Calculated properties

OFR2 run on zinc blende AlP finished: volume per atom = 20.4 A^3/atom
HSEsol run on SnNb2O6 (C2/c) finished: calculated E_gap = 2.49 eV [experiment: band gap 2.4 eV]
PBE+D3 run on TaCl₃ (C2/m) finished: magnetic moment = 0.00 μ_B/atom
rVV10 run on CdI2-type HfTe₂ finished: formation energy per atom = -0.75 eV per atom